Calculated properties

- orthorhombic KGaHf2O6 (potassium gallium hafnium oxide) (space group Cmcm): r2SCAN+rVV10 total magnetic moment per atom 0.00 Bohr magnetons per atom
- orthorhombic CaEu2As4 (calcium europium arsenide) (space group Fdd2): r2SCAN+rVV10 total magnetic moment per atom 2.00 Bohr magnetons per atom
- triclinic MgInF5 (magnesium indium fluoride) (space group P-1): r2SCAN meta-GGA computed direct gap Eg^dir 5.45 eV
- cubic Be4Se3S (space group P-43m), As dopant on a Se site: the study of a defect (r2SCAN, against HSE06's band edges, with one trapped carrier's self-interaction removed) defect formation energy at mid-gap under the most favorable growth conditions 0.69 eV
- orthorhombic NaLi17O9 (sodium lithium oxide) (space group Imm2): r2SCAN meta-GGA formation energy -1.92 eV/atom
- orthorhombic Cd2ZnSe3 (cadmium zinc selenide) (space group Cmc21): HSE06 hybrid DFT computed bandgap 1.75 eV [experimental value: Cd2ZnSe3 (alloy, P63mc): band gap = 1.99 eV (295 K, photoluminescence)]
- MnW4(NO)(N3)23 (space group P1): r2SCAN+rVV10 V/N 14.1 Å^3/atom
- hexagonal CsBa11Th4Au24Zn8 (space group P6/mmm): r2SCAN meta-GGA surface energy of the most stable facet and termination 0.20 J/m2, electron work function for the energetically most favorable surface orientation and termination 1.81 eV
- tetragonal Lu-Ag-Zn compound Lu3Ag2Zn2 (space group I4/mmm): r2SCAN meta-GGA formation energy -0.34 eV/atom
- hexagonal Ba3GaN3 (barium gallium nitride) (space group P63/m), (10-11) surface plane: r2SCAN meta-GGA γ_surf 0.49 J/m2
- rhombohedral BaScS2 (barium scandium sulfide) (space group R-3m), (10-17) surface plane: r2SCAN meta-GGA γ_surf 0.66 J/m2
- LiMgGeS3 (space group P-31m): r2SCAN+rVV10 V/N 18.6 Å^3/atom
- trigonal Sc4TaN4 (scandium tantalum nitride) (space group P3m1): r2SCAN meta-GGA modulus of elasticity in shear 140 GPa, tensile modulus 341 GPa
- Pd2Cu8AgAu13 (space group P4mm), (001) surface: r2SCAN meta-GGA γ_surf 0.90 J/m2
- triclinic GdYGa18B4N24 (space group P1): HSE06 hybrid DFT computed bandgap 3.41 eV
- trigonal Mn2Rh3Sb (manganese rhodium antimonide) (space group P-3m1), (0001) surface plane: r2SCAN meta-GGA work function φ 3.78 eV
- tetragonal Y-Hf-Au compound YHfAu5 (space group P4/nmm), (0 0 1) surface plane: r2SCAN meta-GGA work function φ 4.34 eV
- Chevrel-phase NiMo6Te8 (space group P-1): r2SCAN meta-GGA compression modulus 52 GPa
- tetragonal PrPtSi (praseodymium platinum silicide) (space group I41md): r2SCAN meta-GGA modulus of elasticity in shear 43 GPa, tensile modulus 114 GPa
- monoclinic Ni3Al4O9 (nickel aluminum oxide) (space group Cm), (9 1 0) surface plane: r2SCAN meta-GGA (remark: may be polar) γ_surf 1.46 J/m2
- monoclinic LiCa6Mg4ScS12 (space group C2): r2SCAN+rVV10 density 2.67 g/cm³, ΔE vs. competing phases 33 meV per atom, cohesive energy of the solid 4.75 eV/atom
- orthorhombic La-Ni-In compound LaNiIn (space group Pnma): GGA-PBEsol total magnetic moment per atom 0.00 Bohr magnetons per atom
- monoclinic KZr30Ge6Si2N10Te4 (space group P2/m): r2SCAN meta-GGA formation energy -1.29 eV/atom
- monoclinic Sr2InRuO6 (strontium indium ruthenium oxide) (space group P21/c): r2SCAN meta-GGA density 6.21 g/cm³, ΔE vs. competing phases -19 meV per atom, cohesive energy of the solid 5.15 eV/atom
- monoclinic W-Pt compound WPt3 (space group C2/m), (0 0 1) surface plane: r2SCAN meta-GGA work function φ 5.08 eV
- hexagonal SrNb3O6 (strontium niobium oxide) (space group P63/mcm), (0001) surface plane: r2SCAN meta-GGA γ_surf 1.10 J/m2
- Ni2Mn2Th5N9 (space group I4/mmm): r2SCAN+rVV10 V/N 13.8 Å^3/atom
- orthorhombic WSiS4 (space group Pca21), (0 1 0) surface plane, against: water: r2SCAN+rVV10 semilocal IP 5.80 eV, semilocal EA 3.77 eV
- WHg7As7P6 (space group R3): r2SCAN+rVV10 density 7.61 g/cm³, ΔE vs. competing phases 265 meV per atom, cohesive energy of the solid 2.49 eV/atom
- tetragonal TaSiSe (space group P4/nmm): r2SCAN+rVV10 modulus of elasticity in shear 41 GPa, tensile modulus 102 GPa
- B1 InN: r2SCAN meta-GGA density 8.48 g/cm³, cohesive energy of the solid 3.52 eV/atom [experimental value: InN (P63mc): density = 6.88 g/cm³, cohesive energy = 175.2 kcal/mol]
- h-BN-type ZnO: HSEsol V/N 11.1 Å^3/atom [experimental value: ZnO (P63mc): volume = 11.90 Å³/atom (293 K, diffraction)]